Calculations on Pd2MnSn in Fm-3m with r²SCAN yield a cell volume per atom of 16 Å³/atom. Experiment gives it a volume of 16.25 Å³/atom (diffraction).